Relaxed structures from a DFT study of Bi on Al's site in AlSb (F-43m)

They can include metastable forms and reference structures, such as a clean host or a free molecule. Learned potentials proposed many of the starting structures, and made any amorphous part.

A periodic cell (Al26BiSb27, charge +1, net moment 1 μB), relaxed in DD-RSH-CAM:
54
Lattice="9.2372 0 -9.2372 0 9.2372 -9.2372 9.2372 9.2372 0" pbc="T T T"
Sb 13.868 13.873 -16.92
Sb 10.957 10.959 -16.753
Sb 16.796 16.81 -16.788
Sb 13.858 10.789 -13.854
Sb 16.925 13.869 -13.863
Sb 13.856 16.927 -13.853
Sb 10.776 7.69 -13.833
Sb 7.703 10.767 -13.842
Sb 10.789 13.871 -13.843
Al 6.164 6.167 -12.311
Al 9.241 9.234 -12.301
Al 6.155 12.303 -12.317
Al 12.311 12.313 -12.308
Sb 16.76 10.955 -10.952
Sb 10.918 16.809 -10.918
Sb 10.771 4.629 -10.769
Sb 7.698 7.7 -10.775
Sb 13.836 7.688 -10.775
Sb 4.628 10.767 -10.77
Sb 10.778 10.779 -10.776
Sb 7.696 13.839 -10.776
Sb 13.847 13.871 -10.789
Bi 9.241 0.059 -9.233
Al 6.109 3.124 -9.206
Al 3.103 6.128 -9.203
Al 9.238 6.172 -9.236
Al 6.17 9.234 -9.233
Al 12.305 9.233 -9.24
Al 9.237 12.305 -9.237
Sb 7.702 4.629 -7.705
Sb 4.637 7.69 -7.7
Sb 10.777 7.699 -7.697
Sb 7.697 10.778 -7.697
Sb 13.848 10.766 -7.704
Sb 10.776 13.84 -7.699
Al 6.149 6.132 -6.156
Al 12.313 6.168 -6.159
Al 9.232 9.232 -6.17
Al 6.166 12.313 -6.162
Al 12.316 12.301 -6.16
Al 6.12 0.024 -6.117
Al 9.199 3.126 -6.106
Al 0.039 6.128 -6.131
Al 3.12 9.178 -6.115
Sb 4.616 4.598 -4.62
Sb 7.694 7.688 -4.642
Sb 10.77 10.765 -4.63
Al 3.117 0.024 -3.117
Al 0.036 3.123 -3.127
Al 3.084 6.133 -3.083
Al 9.196 6.13 -3.102
Al 6.12 9.177 -3.117
Al 3.131 3.126 -0.032
Al 6.137 6.131 -0.035

A periodic cell (Al26BiSb27, charge -1, net moment 1 μB), relaxed in DD-RSH-CAM:
54
Lattice="9.2372 0 -9.2372 0 9.2372 -9.2372 9.2372 9.2372 0" pbc="T T T"
Sb 13.834 13.839 -16.942
Sb 10.932 11.005 -16.787
Sb 16.61 16.806 -16.68
Al 12.351 9.281 -15.361
Al 15.384 12.332 -15.364
Al 18.401 15.396 -15.343
Sb 10.743 7.744 -13.873
Sb 7.658 10.817 -13.854
Sb 10.762 13.831 -13.878
Sb 13.83 16.936 -13.881
Sb 13.917 10.757 -13.791
Sb 16.952 13.804 -13.783
Al 12.289 6.215 -12.325
Al 9.212 9.271 -12.318
Al 12.342 12.329 -12.323
Al 15.373 15.382 -12.332
Al 15.524 9.339 -12.184
Al 18.386 12.216 -12.2
Sb 11.056 16.787 -11.12
Sb 10.74 4.647 -10.823
Sb 7.672 7.714 -10.799
Sb 13.853 7.754 -10.795
Sb 4.623 10.822 -10.811
Sb 10.763 10.816 -10.787
Sb 13.929 13.796 -10.754
Sb 7.694 13.927 -10.775
Sb 17.199 10.562 -10.511
Al 9.219 6.173 -9.252
Al 6.155 9.271 -9.257
Al 15.51 12.21 -9.322
Al 12.372 15.39 -9.303
Al 15.319 6.165 -9.242
Al 12.305 9.269 -9.24
Al 9.228 12.358 -9.243
Bi 0.636 8.519 -8.628
Sb 7.651 4.642 -7.733
Sb 4.603 7.74 -7.727
Sb 10.757 7.723 -7.713
Sb 7.684 10.818 -7.706
Sb 13.824 10.863 -7.735
Sb 10.735 13.964 -7.737
Al 9.17 3.129 -6.165
Al 6.153 6.212 -6.184
Al 12.286 6.157 -6.18
Al 9.231 9.269 -6.165
Al 12.267 12.399 -6.206
Al 6.031 0.095 -6.118
Sb 4.591 4.682 -4.646
Sb 7.678 7.753 -4.617
Sb 10.737 10.866 -4.647
Al 3.125 0.103 -3.207
Al 9.227 6.16 -3.153
Al 6.147 3.157 -3.091
Al 3.077 3.141 -0.065

A periodic cell (Al26BiSb27, charge -2), relaxed in DD-RSH-CAM:
54
Lattice="9.2372 0 -9.2372 0 9.2372 -9.2372 9.2372 9.2372 0" pbc="T T T"
Al 15.375 15.406 -18.409
Sb 10.823 10.695 -16.973
Sb 13.824 13.823 -16.929
Sb 16.855 16.877 -16.786
Al 12.276 15.359 -15.37
Al 12.372 9.275 -15.343
Al 15.372 12.328 -15.334
Al 18.403 15.357 -15.299
Sb 10.774 7.712 -13.853
Sb 7.681 10.78 -13.852
Sb 10.712 13.719 -13.947
Sb 13.871 16.961 -13.944
Sb 13.884 10.781 -13.752
Sb 16.873 13.854 -13.737
Al 12.319 6.198 -12.281
Al 9.229 9.241 -12.302
Al 12.338 12.384 -12.266
Al 15.244 15.385 -12.259
Al 15.506 9.367 -12.154
Al 18.335 12.272 -12.187
Sb 11.525 16.392 -11.58
Sb 10.751 4.628 -10.784
Sb 7.661 7.686 -10.792
Sb 4.637 10.817 -10.805
Sb 10.771 10.798 -10.764
Sb 13.883 7.737 -10.744
Sb 7.739 13.933 -10.742
Sb 13.773 13.903 -10.59
Sb 17.14 10.648 -10.498
Al 15.417 12.26 -9.374
Al 9.206 6.152 -9.225
Al 6.151 9.244 -9.241
Al 12.305 9.25 -9.205
Al 9.236 12.328 -9.201
Bi 9.939 17.52 -9.199
Al 2.89 6.361 -9.089
Sb 7.66 4.577 -7.726
Sb 10.753 7.698 -7.679
Sb 7.666 10.799 -7.679
Sb 13.856 10.83 -7.716
Sb 4.666 7.721 -7.645
Sb 10.734 13.867 -7.628
Al 9.206 2.964 -6.273
Al 3.074 3.1 -6.154
Al 15.38 9.277 -6.197
Al 6.216 6.165 -6.143
Al 9.224 9.254 -6.134
Sb 4.623 4.657 -4.605
Sb 7.671 7.759 -4.562
Sb 10.693 10.899 -4.625
Al 3.127 0.159 -3.257
Al 9.259 6.147 -3.178
Al 6.202 3.144 -3.062
Al 3.05 3.067 -0.017

A periodic cell (Al26BiSb27, charge -2, net moment 2 μB), relaxed in DD-RSH-CAM with forces of up to 0.13 eV/Å left:
54
Lattice="9.2372 0 -9.2372 0 9.2372 -9.2372 9.2372 9.2372 0" pbc="T T T"
Al 12.225 12.258 -18.385
Al 15.354 15.419 -18.346
Sb 10.605 10.602 -17.097
Sb 13.795 13.82 -16.898
Sb 16.815 16.97 -16.788
Al 9.283 12.215 -15.466
Al 12.245 9.324 -15.43
Al 15.361 12.317 -15.334
Al 12.292 15.367 -15.314
Al 18.373 15.425 -15.326
Sb 10.685 13.786 -13.869
Sb 13.928 16.964 -13.91
Sb 10.757 7.732 -13.845
Sb 13.836 10.746 -13.808
Sb 7.697 10.838 -13.817
Sb 16.925 13.823 -13.771
Al 12.298 6.21 -12.27
Al 9.217 9.258 -12.289
Al 12.324 12.354 -12.298
Al 15.336 15.371 -12.274
Al 9.261 15.45 -12.251
Al 9.179 3.025 -12.204
Al 15.457 9.324 -12.218
Sb 11.658 16.397 -11.609
Sb 7.677 7.695 -10.759
Sb 10.774 4.618 -10.746
Sb 13.874 7.73 -10.729
Sb 10.77 10.804 -10.75
Sb 4.65 10.872 -10.727
Sb 13.905 13.783 -10.666
Sb 7.702 13.944 -10.696
Sb 17.127 10.607 -10.589
Bi 9.604 17.324 -9.619
Al 15.496 12.209 -9.267
Al 3.072 6.204 -9.23
Al 9.223 6.151 -9.204
Al 6.149 9.25 -9.217
Al 12.31 9.256 -9.199
Al 9.229 12.342 -9.201
Sb 7.695 4.59 -7.674
Sb 4.601 7.734 -7.662
Sb 10.782 7.692 -7.659
Sb 7.686 10.798 -7.658
Sb 13.835 10.842 -7.683
Sb 10.72 13.96 -7.685
Al 3.049 3.172 -6.176
Al 6.147 0.098 -6.136
Al 6.184 6.183 -6.146
Al 9.247 9.247 -6.123
Sb 4.612 4.676 -4.59
Sb 7.7 7.735 -4.564
Sb 10.756 10.872 -4.627
Al 3.237 0.202 -3.209
Al 6.192 3.167 -3.027

A periodic cell (Al26BiSb27, charge -2), relaxed in DD-RSH-CAM with forces of up to 0.16 eV/Å left:
54
Lattice="9.2372 0 -9.2372 0 9.2372 -9.2372 9.2372 9.2372 0" pbc="T T T"
Al 15.366 15.402 -18.4
Sb 10.801 10.683 -16.985
Sb 13.809 13.825 -16.924
Sb 16.871 16.86 -16.78
Al 12.273 15.372 -15.366
Al 12.36 9.28 -15.348
Al 15.359 12.323 -15.341
Al 18.406 15.333 -15.28
Sb 10.778 7.704 -13.853
Sb 10.701 13.736 -13.95
Sb 13.886 16.965 -13.948
Sb 7.696 10.782 -13.845
Sb 13.859 10.796 -13.759
Sb 16.855 13.839 -13.734
Al 12.325 6.189 -12.287
Al 9.242 9.237 -12.3
Al 6.219 12.381 -12.293
Al 12.318 12.393 -12.268
Al 15.255 15.396 -12.254
Al 15.473 9.369 -12.168
Al 18.344 12.274 -12.196
Sb 11.556 16.383 -11.604
Sb 10.76 4.626 -10.786
Sb 7.675 7.691 -10.785
Sb 4.652 10.819 -10.797
Sb 10.769 10.798 -10.753
Sb 13.873 7.73 -10.74
Sb 7.743 13.937 -10.729
Sb 13.774 13.905 -10.602
Sb 17.109 10.663 -10.525
Al 15.405 12.27 -9.364
Bi 9.915 17.509 -9.275
Al 9.214 6.148 -9.223
Al 6.157 9.242 -9.236
Al 12.309 9.25 -9.2
Al 9.242 12.332 -9.19
Al 2.876 6.358 -9.084
Sb 7.655 4.593 -7.719
Sb 10.75 7.703 -7.681
Sb 7.668 10.799 -7.676
Sb 13.864 10.82 -7.704
Sb 4.655 7.727 -7.649
Sb 10.748 13.859 -7.615
Al 9.204 2.973 -6.271
Al 6.167 0.034 -6.193
Al 3.091 3.092 -6.143
Al 6.205 6.175 -6.14
Al 9.226 9.256 -6.133
Sb 4.637 4.65 -4.599
Sb 7.665 7.769 -4.564
Sb 10.701 10.89 -4.625
Al 3.147 0.165 -3.255
Al 9.253 6.151 -3.172
Al 3.049 3.057 -0.015

A periodic cell (Al26BiSb27), relaxed in HSE06:
54
Lattice="9.2372 0 -9.2372 0 9.2372 -9.2372 9.2372 9.2372 0" pbc="T T T"
Al 15.366 15.37 -18.454
Sb 13.843 13.833 -16.935
Sb 10.876 10.915 -16.838
Sb 16.716 16.794 -16.696
Al 9.228 6.128 -15.358
Al 12.31 15.381 -15.4
Sb 10.773 7.694 -13.858
Sb 13.851 10.762 -13.862
Sb 10.773 13.834 -13.868
Sb 13.856 16.908 -13.855
Sb 7.695 10.78 -13.838
Sb 16.934 13.836 -13.849
Al 6.167 6.147 -12.311
Al 9.243 9.233 -12.312
Al 6.178 12.335 -12.3
Al 12.318 12.304 -12.322
Al 9.258 15.375 -12.344
Sb 11.017 16.796 -10.99
Sb 16.813 10.962 -10.896
Sb 10.789 4.643 -10.788
Sb 7.7 7.699 -10.777
Sb 13.867 7.699 -10.768
Sb 4.639 10.781 -10.783
Sb 10.778 10.779 -10.776
Sb 13.863 13.839 -10.782
Sb 7.716 13.888 -10.76
Bi 9.212 18.391 -9.26
Al 6.128 3.114 -9.205
Al 3.119 6.129 -9.248
Al 9.241 6.162 -9.239
Al 6.165 9.235 -9.235
Al 12.315 9.233 -9.241
Al 9.239 12.315 -9.237
Sb 7.69 4.645 -7.689
Sb 4.62 7.696 -7.704
Sb 10.779 7.698 -7.697
Sb 7.7 10.78 -7.698
Sb 13.842 10.78 -7.694
Sb 10.765 13.882 -7.713
Al 3.088 9.213 -6.151
Al 9.236 9.235 -6.163
Al 6.154 12.303 -6.155
Al 12.301 12.329 -6.173
Al 6.096 0.023 -6.093
Al 9.204 3.1 -6.139
Al 6.153 6.169 -6.143
Sb 4.622 4.611 -4.621
Sb 7.709 7.702 -4.608
Sb 10.782 10.778 -4.632
Al 3.144 0.022 -3.139
Al 0.033 3.11 -3.107
Al 3.098 6.165 -3.089
Al 6.148 9.226 -3.09
Al 3.101 3.099 -0.034

A periodic cell (Al26BiSb27), relaxed in DD-RSH-CAM:
54
Lattice="9.2372 0 -9.2372 0 9.2372 -9.2372 9.2372 9.2372 0" pbc="T T T"
Al 15.367 15.371 -18.456
Sb 13.844 13.833 -16.937
Sb 10.878 10.918 -16.836
Sb 16.715 16.795 -16.696
Al 12.31 15.38 -15.401
Al 18.466 15.366 -15.36
Sb 10.773 7.693 -13.859
Sb 13.85 10.761 -13.862
Sb 10.772 13.835 -13.867
Sb 16.934 13.836 -13.851
Sb 13.855 16.907 -13.856
Sb 7.694 10.78 -13.84
Al 6.166 6.146 -12.311
Al 9.243 9.233 -12.313
Al 6.178 12.333 -12.3
Al 12.318 12.303 -12.323
Al 9.256 15.376 -12.343
Sb 11.015 16.799 -10.99
Sb 16.809 10.965 -10.9
Sb 10.789 4.643 -10.789
Sb 7.699 7.699 -10.778
Sb 13.866 7.698 -10.769
Sb 4.638 10.781 -10.783
Sb 10.777 10.779 -10.777
Sb 13.861 13.839 -10.782
Sb 7.715 13.888 -10.761
Bi 9.211 18.396 -9.26
Al 6.127 3.114 -9.205
Al 3.117 6.13 -9.248
Al 9.24 6.162 -9.239
Al 6.165 9.235 -9.235
Al 12.313 9.233 -9.242
Al 9.237 12.315 -9.238
Sb 7.688 4.646 -7.69
Sb 4.619 7.696 -7.705
Sb 10.778 7.698 -7.697
Sb 7.699 10.78 -7.699
Sb 13.84 10.779 -7.695
Sb 10.764 13.882 -7.714
Al 3.087 9.211 -6.152
Al 9.235 9.234 -6.163
Al 6.153 12.303 -6.157
Al 12.3 12.328 -6.175
Al 6.094 0.024 -6.093
Al 9.202 3.1 -6.14
Al 6.151 6.168 -6.144
Sb 4.621 4.609 -4.622
Sb 7.708 7.701 -4.609
Sb 10.781 10.777 -4.633
Al 3.144 0.022 -3.14
Al 0.034 3.11 -3.109
Al 3.098 6.165 -3.091
Al 6.148 9.224 -3.09
Al 3.101 3.099 -0.036

A periodic cell (Al26BiSb27, charge +1, atomic moments summing to 0.4 μB), relaxed in r2SCAN+rVV10 with forces of up to 0.10 eV/Å left:
54
Lattice="9.2372 0 -9.2372 0 9.2372 -9.2372 9.2372 9.2372 0" pbc="T T T"
Sb 13.85 13.854 -16.924
Sb 10.91 10.926 -16.798
Sb 16.759 16.783 -16.752
Sb 13.857 10.788 -13.857
Sb 10.787 13.855 -13.862
Sb 13.857 16.919 -13.857
Sb 10.766 7.7 -13.841
Sb 7.692 10.778 -13.847
Sb 16.924 13.852 -13.85
Al 6.16 6.164 -12.316
Al 9.227 9.238 -12.308
Al 12.308 12.313 -12.307
Sb 10.96 16.78 -10.958
Sb 16.8 10.929 -10.916
Sb 10.772 4.636 -10.772
Sb 7.693 7.695 -10.78
Sb 13.843 7.701 -10.768
Sb 4.625 10.777 -10.783
Sb 10.775 10.77 -10.777
Sb 7.699 13.851 -10.774
Sb 13.864 13.855 -10.79
Al 6.124 3.114 -9.203
Al 3.12 6.117 -9.213
Al 9.236 6.173 -9.238
Al 6.164 9.238 -9.248
Al 12.312 9.242 -9.23
Al 9.241 12.31 -9.24
Bi 9.237 18.429 -9.243
Sb 7.7 4.636 -7.704
Sb 4.631 7.699 -7.709
Sb 10.782 7.697 -7.702
Sb 7.704 10.768 -7.708
Sb 13.85 10.78 -7.693
Sb 10.776 13.854 -7.702
Al 3.082 3.087 -6.156
Al 6.155 6.157 -6.158
Al 12.314 6.166 -6.16
Al 9.248 9.237 -6.169
Al 6.172 12.309 -6.171
Al 6.108 0.03 -6.107
Al 9.195 3.115 -6.124
Al 0.029 6.117 -6.117
Al 3.108 9.194 -6.129
Sb 4.616 4.626 -4.618
Sb 7.706 7.699 -4.636
Sb 10.783 10.777 -4.628
Al 3.131 0.028 -3.132
Al 0.04 3.114 -3.115
Al 6.153 3.087 -3.082
Al 9.206 6.12 -3.118
Al 3.08 6.159 -3.078
Al 6.131 9.195 -3.109
Al 3.112 3.113 -0.038
Al 6.121 6.121 -0.027
